Fe2Pd4Pt3 in C2/m by r2SCAN + spin-orbit coupling → Fe orbital moment for magnetization along the b axis 0.066 μB, Fe orbital moment for magnetization along [−0.20 0 1] 0.076 μB
NbMnP in Pnma by r2SCAN → AFM ordering temperature (T_N) 550 K, MFA critical temperature T_c 805 K, Weiss temperature θ_W 155 K; vs measured: Néel temperature 233 K
Ti5IrPd4 in P4/mmm, 193Ir Mössbauer spectrum by r2SCAN → Ir quadrupole splitting 1.11 mm/s, V_zz(Ir) 7.19 ×10²¹ V/m², EFG asymmetry parameter η at the Ir site 0.00
Au2Ag3Y4 in P-3m1, 197Au Mössbauer spectrum by r2SCAN → Au quadrupole splitting 0.64 mm/s, V_zz(Au) 6.08 ×10²¹ V/m², EFG asymmetry parameter η at the Au site 0.00
Cs2MgFeC6N6 in Fm-3m, electrons by HSE06 + spin-orbit coupling → thermopower at 900 K for a doping level of 1e+18 cm⁻³ -803 uV/K, thermopower at 900 K for a doping level of 1e+19 cm⁻³ -604 uV/K, thermopower at 900 K for a doping level of 1e+20 cm⁻³ -407 uV/K, thermopower at 900 K for a doping level of 1e+21 cm⁻³ -217 uV/K
FeCaCl6 in C2/c by r2SCAN+U+rVV10 → E_hull 122 meV atom⁻¹, density ρ 2.54 g/cm3
Ca8Ag2Au in C2/m by r2SCAN → V_zz(Au) -7.79 ×10²¹ V/m², EFG asymmetry parameter η at the Au site 0.74, Au NQCC (absolute value) 103 MHz, Au NQR frequency ν_NQR (highest line) 56.0 MHz
HgBaF4 in C2/c by r2SCAN → Hg NQCC (absolute value) 289 MHz, Hg NQR frequency ν_NQR (highest line) 163 MHz